r2SCAN+D3(BJ) run on SnPt3S2Se6 (space group P3m1, trigonal), antimony incorporated on the selenium sublattice (Sb_Se) (site 6 of 6), 1-in-24 replacement finished: lattice constant a = 3.723 Å, lattice constant c = 21.48 Å, mean distance from the doped site to its 3 nearest neighbours = 2.639 Å, change in volume per atom = -0.594 %
GGA-PBEsol run on AlInPO5 (space group P1, triclinic) (remark: doubtful) finished: hole mass (harmonic mean over directions) = 6.065 m_e
PBE+D3(BJ) run on GeSi2N4 (space group Cc), neutral Ge vacancy, 28-atom cell finished: net spin moment of the cell = 4 μB, largest spin moment on one atom = 0.608 μB
r²SCAN run on Cs2MnTe2 (space group C2/c, monoclinic) finished: lattice constant a = 10.75 Å, lattice constant b = 15.41 Å, lattice constant c = 7.163 Å
r²SCAN run on rutile TiO2 (space group P42/mnm), (001) surface, 7.4 Å film finished: electron affinity = 4.0 eV; vs measured: TiO2 (rutile, P42/mnm): electron affinity 4 eV (single crystal, vacuum-reduced n-type, derived using Au work function 4.9 eV, Au Schottky barrier height)
HSE06@PBE run on monoclinic LaNbO4, neutral oxygen vacancy defect (v_O) (4-fold site), supercell size: 24 atoms finished: calculated widest gap near the Fermi level = 3.554 eV, calculated gap between filled and empty levels = 1.810 eV; vs measured: LaNbO4 (C2/c): optical gap 4.35 eV (from a fit that allows for excitons, at an unstated temperature, by diffuse reflectance, on a powder)
PET-MAD-S 1.6 (machine-learned potential) run on CsCl (space group Pm-3m, cubic) finished: bulk modulus = 26 GPa; vs measured: bulk modulus 18.2 GPa (isothermal, zero pressure)
GGA-PBEsol run on perovskite MgGeO3 (space group Pnma, orthorhombic) finished: bulk modulus = 196 GPa; vs measured: bulk modulus 229 GPa (perovskite)
PET-OMat-S (machine-learned potential) run on RhCo(11-20) (space group P-6m2, hexagonal), 7.8 Å thin film finished: surface energy = 2.4 J/m2
r²SCAN run on rock-salt PbTe (space group Fm-3m), (110) surface, 13.9 Å film finished: ionization energy = 5.0 eV; vs measured: PbTe (Fm-3m): ionisation energy 5 eV (sum of gap and electron affinity)
rev-vdW-DF2 run on Pb3SiC2 (space group P3m1, trigonal) finished: lattice constant a = 3.373 Å, lattice constant c = 12.62 Å, density = 8.995 g/cm³, mean distance to the nearest neighbour = 2.264 Å, mean spacing of the layers = 12.62 Å
GGA-PBE run on CuAl3(110) (space group P4/mmm, tetragonal), 9.8 Å thin film (remark: doubtful: the k-mesh, or the interpolation on it, may be too coarse) finished: density of states within about 0.2 eV of the Fermi level = 0.412 states/eV per atom